DFT results

Tersoff (force field) predicts that silicon (Si) (No. 12) (remark: without LO-TO splitting) has a highest zone-center phonon of 616 cm-1. Experiment gives Si (diamond cubic, Fd-3m) a highest zone-centre phonon of 520 cm⁻¹ (single crystal, micro-Raman). r²SCAN gives PbSrTi2O6 (No. 123) (remark: doubtful) a hole mass (harmonic mean over directions) of 1.412 m_e.